Experimentally, unstrained SiS2 (bulk chain structure of edge-sharing tetrahedra, Ibam) has a highest zone-centre phonon of 630 cm⁻¹ (Raman). Within PET-OMAD-S (machine-learned potential), tetragonal SiS2 (I-42d) (+1.6% biaxial strain in the (001) plane, other dimensions held) (remark: without LO-TO splitting) is found to have a highest zone-center phonon frequency of 532 cm⁻¹.

Experimentally, CoNbO4 (C2/m) has a volume of 11.76 Å³/atom (diffraction). Within WC, CoNbO4 (Cmmm) is found to have a volume of 10.1 Å³ per atom.

CoNiCu (P3m1, No. 156) was studied in PET-OMat-S (machine-learned potential), where its bulk modulus equals 177 GPa.

Within PBEsol, AgCu<sub>3</sub>O<sub>2</sub> (R-3m, No. 166) (at 8 GPa) (remark: doubtful) is found to have a static dielectric constant of 12.3.

Within PBEsol, ScGa<sub>2</sub>AlO<sub>6</sub> (P4/mmm, No. 123) (at 6 GPa) is found to have a density of states within about 0.2 eV of the Fermi level of 0.575 states/eV per atom.

Within WC, Tl<sub>3</sub>VSe<sub>4</sub> (I-43m, No. 217) is found to have a hole mass (harmonic mean over directions) of 1.046 m_e.

Within MACE-MPA-0 (machine-learned potential), InCu7O4 (C2/m) (-3% biaxial strain in the (100) plane) is found to have an energy relative to the unstrained cell of 2.718 meV/atom and a mean in-plane stress, positive in tension of -0.883 GPa.

Within PET-OMat-S (machine-learned potential), In3GaBi4 (P-43m) is found to have a formation energy of 0.04 eV per atom.

CaSrSn<sub>2</sub>O<sub>6</sub> (P4/mmm, No. 123) (at 3 GPa) was studied in PBE, where its volume equals 13.4 Å³ per atom.

CsCdBr<sub>3</sub> (caesium cadmium bromide) (P6<sub>3</sub>/mmc, No. 194) (-0.5% uniaxial strain parallel to [0001]) was studied in r2SCAN, where its mean electron effective mass equals 0.33 electron masses.

Within PET-OMAD-S+D3(BJ) (machine-learned potential), W<sub>2</sub>Mo<sub>2</sub>S<sub>7</sub>Te (P3m1, No. 156) is found to have a bulk modulus of 80 GPa.

SrPbZrSnO<sub>6</sub> (Pm, No. 6) was studied in PBE, where its volume equals 14.5 Å³ per atom.

Within r2SCAN, TaMo (I4<sub>1</sub>/amd, No. 141) is found to have a theoretical band gap of 0.00 eV.

Within PBE0, HgMgSeTe (Pmm2) (on the lattice of HgCdSeTe) is found to have a theoretical smallest direct gap of 1.650 eV.

Within HSE06@PBE, hexagonal YAlO3 (P63/mmc) is found to have a theoretical band gap of 5.40 eV.

As measured, TaS2 (Fmm2) has a volume of 35.06 Å³/atom (diffraction). 1T-TaS2 (P-3m1) was studied in LDA, where its volume equals 18.0 Å³ per atom.

CdHg3S2Se2 (P3m1) (at 8 GPa) was studied in PBE, where its volume equals 25.1 Å³ per atom.

In experiments on In3AlP4 (alloy, P63mc), the band gap is 2.05 eV (nanostructure, 300 K, cathodoluminescence). Within GW (G0W0@PBEsol), In<sub>3</sub>AlP<sub>4</sub> (P-4m2, No. 115) is found to have a theoretical band gap of 1.71 eV.

When CoSi2 (Fm-3m) is measured, the volume is 12.87 Å³/atom (diffraction). Within r2SCAN, fluorite-type cobalt disilicide (Fm-3m, No. 225) is found to have a volume of 12.6 Å³ per atom.

MnCoNi<sub>6</sub> (P4/mmm, No. 123) (-1% uniaxial strain parallel to [001]) was studied in PBE, where its net magnetic moment equals 1.13 μB per atom.

Within optB88-vdW, ReB4 (Immm) (+2.25% biaxial strain in the (010) plane) is found to have a density of states within about 0.2 eV of the Fermi level of 0.224 states/eV per atom.

Sc<sub>5</sub>InN<sub>6</sub> (P2/m, No. 10) was studied in PBEsol, where its volume equals 11.4 Å³ per atom.

Cd<sub>2</sub>ZnSSe<sub>2</sub> (I-4m2, No. 119) was studied in SevenNet-l3i5 (machine-learned potential), where its bulk modulus equals 51 GPa.

Pb<sub>3</sub>SnTi<sub>2</sub>O<sub>9</sub> (P-3m1, No. 164) was studied in SevenNet-l3i5 (machine-learned potential), where its volume equals 13.2 Å³ per atom.

Ni<sub>4</sub>GeSi<sub>3</sub> (Pm, No. 6) (-3% equibiaxial strain in (001), other strain components zero) was studied in MACE-MPA-0 (machine-learned potential), where its energy relative to the unstrained cell equals 28.67 meV/atom and its mean in-plane stress, positive in tension equals -13.39 GPa.

TaNb<sub>4</sub>N<sub>5</sub> (C2/m, No. 12) was studied in optB88-vdW, where its formation energy equals -1.37 eV per atom.

RbAsF6 (R-3) was studied in PBE, where its mean electron effective mass equals 1.09 electron masses.

Ba<sub>2</sub>ZrTiSe<sub>6</sub> (Pmm2, No. 25) was studied in AM05 (remark: doubtful: the k-mesh, or the interpolation on it, may be too coarse), where its density of states within about 0.2 eV of the Fermi level equals 0.128 states/eV per atom.

Si3GeN4SeO (P1) (-0.75% biaxial strain in the (100) plane) was studied in revTPSS, where its mean electron effective mass equals 0.67 electron masses.

Cu<sub>2</sub>CdPb (Fm-3m, No. 225) was studied in PBEsol, where its lowest optical phonon at the zone centre (negative if imaginary) equals 66.68 cm⁻¹.

WZ indium(III) phosphide was studied in AM05 (remark: doubtful: it includes the strain energy of another functional's geometry), where its energy relative to the zinc blende structure equals 5.28 meV/atom.

Within rSCAN, NbRuCN (P3m1, No. 156) is found to have a volume of 10.8 Å³ per atom.